Calculated properties

In3AlN3As (space group Pmm2, orthorhombic) by r²SCAN → near-Fermi-level density of states (DOS, window half-width ≈ 0.2 eV) 0.109 states/eV per atom
WO2 (tungsten dioxide) (space group Fm-3m, cubic), at 5 GPa by WC → near-Fermi-level density of states (DOS, window half-width ≈ 0.2 eV) 1.421 states/eV per atom, mean Fermi velocity ⟨v_F⟩ 2.112 10⁵ m/s
Rh3Sn (space group I4/mmm, tetragonal) by LDA → near-Fermi-level density of states (DOS, window half-width ≈ 0.2 eV) 1.327 states/eV per atom, mean Fermi velocity ⟨v_F⟩ 2.009 10⁵ m/s
YZn2Ga (space group Amm2, orthorhombic) by LDA → near-Fermi-level density of states (DOS, window half-width ≈ 0.2 eV) 0.356 states/eV per atom
CrB-type scandium monosilicide (space group Cmcm, orthorhombic), -3% uniaxial strain along [010], other dimensions held by r²SCAN → near-Fermi-level density of states (DOS, window half-width ≈ 0.2 eV) 0.477 states/eV per atom, mean Fermi velocity ⟨v_F⟩ 4.664 10⁵ m/s, strain energy per atom 13.70 meV per atom, tension-positive uniaxial stress -8.427 GPa
LaGa6Zn (space group P4/mmm, tetragonal) by GGA-PBEsol → near-Fermi-level density of states (DOS, window half-width ≈ 0.2 eV) 0.333 states/eV per atom, VRH shear modulus G 32.97 GPa, E_Hill 86.07 GPa, C11 94.69 GPa, C12 69.04 GPa, C13 47.37 GPa
SrAl2SiSn (space group P3m1, trigonal) by LDA → near-Fermi-level density of states (DOS, window half-width ≈ 0.2 eV) 0.213 states/eV per atom
VWSe2Te2 (space group P-6m2, hexagonal) by SOGGA → near-Fermi-level density of states (DOS, window half-width ≈ 0.2 eV) 0.311 states/eV per atom, DOS spin polarization near E_F -7.96 %, largest on-site spin moment 0.888 μB
Ti2Ru (space group I4/mmm, tetragonal) by rev-vdW-DF2 → near-Fermi-level density of states (DOS, window half-width ≈ 0.2 eV) 1.000 states/eV per atom, mean Fermi velocity ⟨v_F⟩ 3.094 10⁵ m/s
Pt (platinum) (space group Fm-3m, cubic), +1% uniaxial strain along [111] by r²SCAN → near-Fermi-level density of states (DOS, window half-width ≈ 0.2 eV) 1.749 states/eV per atom, mean Fermi velocity ⟨v_F⟩ 4.291 10⁵ m/s, directionally averaged bare plasma frequency 8.963 eV, free-carrier plasma energy in the ab plane 9.094 eV, c-axis Drude plasma frequency 8.693 eV, directionally averaged resistivity–mean free path product 3.568 10⁻¹⁶ Ω m² [experimental value: unstrained Pt (Fm-3m): plasma energy 5.15 eV (Drude fit by eye to infrared optical constants); unstrained Pt (fcc, Fm-3m): plasma energy 5.15 eV (optical)]
Ti2VWN2 (space group P4mm, tetragonal) by r2SCAN+SOC → near-Fermi-level density of states (DOS, window half-width ≈ 0.2 eV) 0.605 states/eV per atom
CuInPbTe3Se (space group P1), on the lattice of CuInSnTe3Se by r²SCAN → near-Fermi-level density of states (DOS, window half-width ≈ 0.2 eV) 0.176 states/eV per atom
SrAg2Al3 (space group P6/mmm) by GGA-PBEsol → near-Fermi-level density of states (DOS, window half-width ≈ 0.2 eV) 0.298 states/eV per atom, VRH shear modulus G 49.45 GPa, E_Hill 122.1 GPa, C11 131.0 GPa, C12 39.98 GPa, C13 47.53 GPa
AuSnSb (space group P3m1, trigonal) by GGA-PBEsol → near-Fermi-level density of states (DOS, window half-width ≈ 0.2 eV) 0.442 states/eV per atom, mean Fermi velocity ⟨v_F⟩ 11.12 10⁵ m/s
NiAl2 (space group P-62m, hexagonal) by AM05 → near-Fermi-level density of states (DOS, window half-width ≈ 0.2 eV) 0.365 states/eV per atom
Ti2Pb (space group Cmcm) by optB86b-vdW → near-Fermi-level density of states (DOS, window half-width ≈ 0.2 eV) 1.250 states/eV per atom
CdAg (space group R-3m, rhombohedral) by r2SCAN+D3(BJ)-ATM+SOC → near-Fermi-level density of states (DOS, window half-width ≈ 0.2 eV) 0.269 states/eV per atom
W2Nb (space group Cmcm, orthorhombic), -1.2% biaxial strain in the (100) plane by LDA → near-Fermi-level density of states (DOS, window half-width ≈ 0.2 eV) 0.402 states/eV per atom, strain energy per atom 7.905 meV per atom, mean in-plane stress σ_∥ (positive = tensile) -6.560 GPa
MgRuIn (space group Pmmm) by HSE → near-Fermi-level density of states (DOS, window half-width ≈ 0.2 eV) 0.407 states/eV per atom, mean Fermi velocity ⟨v_F⟩ 6.714 10⁵ m/s, VRH shear modulus G 50.29 GPa, E_Hill 128.4 GPa, polycrystalline Poisson's ratio ν (Hill average) 0.277, longitudinal wave velocity of the polycrystalline aggregate 4.971 km s⁻¹
AlTiPt6 (space group P4/mmm, tetragonal) by r²SCAN → near-Fermi-level density of states (DOS, window half-width ≈ 0.2 eV) 0.486 states/eV per atom
Ru2NiAl3 (space group P4/mmm, tetragonal), on the lattice of Ru2RhAl3 by LDA → near-Fermi-level density of states (DOS, window half-width ≈ 0.2 eV) 0.571 states/eV per atom
Pt2CuAl6 (space group P-3m1, trigonal) by r²SCAN → near-Fermi-level density of states (DOS, window half-width ≈ 0.2 eV) 0.329 states/eV per atom
Cs2RbCdF6 (space group C2/m, monoclinic) by HISS → near-Fermi-level density of states (DOS, window half-width ≈ 0.2 eV) 0.533 states/eV per atom
HfNb2C2 (space group Immm, orthorhombic) by GGA-PBEsol → near-Fermi-level density of states (DOS, window half-width ≈ 0.2 eV) 0.306 states/eV per atom, VRH shear modulus G 137.9 GPa, E_Hill 341.4 GPa, directionally averaged bare plasma frequency 4.065 eV, directionally averaged resistivity–mean free path product 17.18 10⁻¹⁶ Ω m², polycrystalline Poisson's ratio ν (Hill average) 0.238